First-principles data

Pt3Ge2 [Cmcm] was studied in SevenNet-0 (machine-learned potential), where its volume equals 16.6 Å³ per atom. As measured, Pt3Ge2 (Pnma) has a volume of 15.83 Å³/atom (diffraction).
GeSiCSn [P3m1] was studied in GGA-PBE, where its volume equals 19.0 Å³ per atom.
B1 chromium mononitride was studied in GGA-PBE (remark: not the ground state), where its volume equals 8.9 Å³ per atom. Measurements on it find a volume of 8.92 Å³/atom (diffraction).
GaLuO3 [R3] was studied in GGA-PBEsol (remark: doubtful), where its volume equals 11.9 Å³ per atom.
Within GGA-PBEsol, Si2CN4 [Aea2] ((001) in-plane biaxial strain of +2.4%) is found to have a volume of 13.8 Å³ per atom.
Within PET-OMAD-S (machine-learned potential), cubic rubidium trifluorozincate ((110) in-plane biaxial strain of +2%) is found to have a volume of 14.2 Å³ per atom. Experimentally, unstrained RbZnF3 (P63/mmc) has a volume of 14.50 Å³/atom (diffraction).
Within GGA-PBEsol, zinc-blende boron monophosphide is found to have a volume of 11.5 Å³ per atom. Experimentally, it has a volume of 11.68 Å³/atom (diffraction).
Within r²SCAN, Hf3Zr2N5 [R-3m] (at 12 GPa) is found to have a volume of 11.3 Å³ per atom.
ilmenite-type LiNbO3 [R-3] was studied in vdW-DF-cx, where its volume equals 11.1 Å³ per atom. Experiment gives it a volume of 11.26 Å³/atom (diffraction).
LaBi2Pb [P4/mmm] was studied in r2SCAN+rVV10, where its volume equals 30.8 Å³ per atom.
Within GGA-PBE, cryolite-type ScNa3Cl6 is found to have a volume of 24.6 Å³ per atom.
Ni3Pd2CoFe2 [C2/m] ((010) in-plane biaxial strain of +1.6%) was studied in SevenNet-0 (machine-learned potential), where its volume equals 12.5 Å³ per atom.